orthorhombic Gd2CoIr5Pt4 [Immm, No. 71] by PBEsol => formation energy -0.4 eV/atom
tetragonal InAl4As4Sb [I-4m2, No. 119] by PBEsol => volume 25 Å³/atom
tetragonal Zr4NiRu [I422, No. 97] by WC (remark: doubtful: it includes the strain energy of another functional's geometry) => formation energy -0.3 eV/atom
hexagonal ZrNi2Cd3 [P6/mmm, No. 191] by HSE06 => volume 18 Å³/atom
KAlSe2 [C2] by DSH => calculated band gap 4.9 eV
orthorhombic Hf2MgN [Cmcm, No. 63] by r2SCAN => volume 17 Å³/atom
Ga2AlAsBi2 [P3m1] by HSE06 => density of states within about 0.2 eV of the Fermi level 0.042 states/eV per atom
monoclinic In2Al2Te3S3 [Cm, No. 8] by rVV10 (remark: doubtful: the gap is so narrow that the bands may be inverted) => electron effective mass 0.54 m_e
trigonal SrAg2SeTe [P3m1, No. 156] by PBEsol => elastic constant C11 79.15 GPa, elastic constant C12 40.28 GPa, elastic constant C13 36.82 GPa, elastic constant C33 76.38 GPa, elastic constant C44 -1.33 GPa
kawazulite (Bi2Te2Se), uniaxial strain ∥ [1-100]: -3% by r²SCAN+D3(BJ) => mean transverse strain 0.992 %
CdPbS2 [R3m] by r2SCAN (remark: without LO-TO splitting) => highest zone-center phonon 288 cm-1
orthorhombic nickel monogermanide by WC => volume 13 Å³/atom [observed: volume 13.40 Å³/atom (diffraction)]